Calculated properties

crystal  space group  system  theory  remark  result  measured
InY3O  P63/mmc, #194  -  r2SCAN meta-GGA  -  unit cell dimension a 6.799 Å; c lattice constant 5.569 Å  -
Co3Ni3Cu  P63/m  -  r2SCAN meta-GGA  -  unit cell dimension a 6.568 Å; c lattice constant 4.031 Å  -
AgRuCa2O6  R3, #146  -  r2SCAN meta-GGA  -  unit cell dimension a 5.605 Å; c lattice constant 13.82 Å  -
AuNaC2  P4/mmm, #123  Au-site Zn, 1/16 substitution  r2SCAN meta-GGA  -  unit cell dimension a 3.710 Å; c lattice constant 5.182 Å; average distance from the impurity site to the 2 nearest atoms 1.879 Å; volume change per atom -1.325 %  -
InCu4Gd  F-43m, #216  Gd-site Hf, 1/4 substitution  DFT (PBEsol)  -  unit cell dimension a 7.116 Å; average distance from the impurity site to the 16 nearest atoms 2.931 Å; volume change per atom -1.749 %  -
Zr3C2Si  P63/mmc, #194  -  r2SCAN meta-GGA  -  unit cell dimension a 3.343 Å; c lattice constant 18.86 Å  -
MnFeCoPt  P4mm  Ni substituting for Mn (next to 1 Co, 8 Fe and 5 Mn), 8.33% Ni  DFT (PBEsol)  -  unit cell dimension a 2.732 Å; c lattice constant 19.51 Å; average distance from the impurity site to the 14 nearest atoms 2.575 Å; volume change per atom 0.141 %  -
Pd2HfMg  Fm-3m, #225  Hf-site Mn, 1/8 substitution  r2SCAN meta-GGA  -  unit cell dimension a 6.455 Å; average distance from the impurity site to the 8 nearest atoms 2.809 Å; volume change per atom -0.947 %  -
PtIrFeV  Pmmm, #47  -  r2SCAN meta-GGA  doubtful  unit cell dimension a 3.698 Å; unit cell dimension b 3.822 Å; c lattice constant 3.893 Å  -
SnYb2  P63/mmc, #194  -  r2SCAN meta-GGA  -  unit cell dimension a 5.279 Å; c lattice constant 6.976 Å  a = 5.371, c = 7.063 Å (diffraction)
MgSc2Pd4Sn  R-3m  -  r2SCAN meta-GGA  -  unit cell dimension a 4.583 Å; c lattice constant 22.62 Å  -
Cr4MnMgSe8  F-43m, #216  -  r2SCAN meta-GGA  -  unit cell dimension a 10.69 Å  -
TlSe-type In0.5Ga0.5Te  -  In-site Zn, Zn doping level: 25%  r2SCAN meta-GGA  doubtful: the cell's symmetry or starting geometry may have kept it from a lower structure  unit cell dimension a 8.332 Å; c lattice constant 6.812 Å; average distance from the impurity site to the 10 nearest atoms 3.470 Å; volume change per atom -4.435 %  -
Tl2TeCl2Br4  C2/m  Pb substituting for Tl, 1 in 8  r2SCAN meta-GGA  -  unit cell dimension a 12.72 Å; unit cell dimension b 7.613 Å; c lattice constant 7.676 Å; average distance from the impurity site to the 11 nearest atoms 3.707 Å; volume change per atom 1.963 %  -
BiAl2SbO8  Cmmm, #65  -  r2SCAN meta-GGA  -  unit cell dimension a 6.376 Å; unit cell dimension b 6.483 Å; c lattice constant 6.193 Å; crystallographic density Dx 6.652 g/cm^3; average nearest-neighbor distance 1.934 Å; minimum interatomic distance 1.900 Å  -
Al6CoRh3Ru2  Fmmm, #69  Al-site Fe (next to 4 Rh and 4 Ru), 1/12 substitution  r2SCAN meta-GGA  -  unit cell dimension a 5.917 Å; unit cell dimension b 5.917 Å; c lattice constant 17.70 Å; average distance from the impurity site to the 8 nearest atoms 2.573 Å; volume change per atom 0.043 %  -